Formula & Space group & Method & Remark & Theoretical energy band gap [eV] & measured \\
\hline
Mn3O8Te2 & C2/m & r2SCAN+U+rVV10 & - & 0.7 & - \\
Al2CdCuSi3BN8 & Pc & DFT-HSE06 & - & 3.7 & - \\
ordered Mg0.25Cd0.75S & Pmn21 & DFT-HSE06 & - & 2.8 & - \\
LaB3C3 & Cmme & DFT-HSE06 & - & 0.0 & - \\
Zr2N2Se & P63/mmc & DFT-HSE06 & - & 1.1 & - \\
Al2Ga3Sc4La6BO24 & I-4 & DFT-HSE06 & - & 4.6 & - \\
PbScAlS4 & P21 & DFT-HSE06 & - & 2.9 & - \\
AlTaO4 & P42/n & DFT-HSE06 & - & 5.2 & - \\
BaYAgS3 & Cmcm & DFT-HSE06 & - & 2.5 & - \\
Sn2Ga23As11P12 & P3m1 & DFT-HSE06 & - & 0.2 & - \\
Ba3Ga3NbSi2O14 & P321 & DFT-HSE06 & - & 5.2 & - \\
Li3TaO4 (lithium orthotantalate) & I-43m & G0W0 with spin-orbit coupling & - & 7.1 & Li3TaO4 (alloy, Fm-3m): band gap 4.65 eV \\
CsNdMgTe3 & Cmcm & DFT-HSE06 & 4f levels left out & 2.2 & - \\
ZnCaO2 & R-3m & DFT-HSE06 & - & 4.4 & - \\
ordered WSe0.25S1.75 & P63mc & DFT-r2SCAN & - & 1.3 & - \\
CuB3O5 & P212121 & DFT-HSE06 & - & 4.0 & - \\